DFT results

Q: What does optB86b-vdW give for trigonal CuPdSn₂ (space group P3̄m1)?
A: The calculated energy gap is 0.00 eV.

Task: estimate the LAK result for hcp Hf (space group P63/mmc).
Answer: volume 23.4 Å³ per atom
In the lab, it shows a volume of 22.38 Å³/atom (diffraction).

Q: What does Stillinger-Weber (force field) give for tetragonal Cd₂HgSeTe₂ (space group I4̄m2)?
A: The bulk elastic modulus is 46 GPa.

Q: What does PET-OMAD-S (machine-learned potential) give for SrCd2Si2 (space group P-3m1)?
A: The volume is 24.3 Å³ per atom.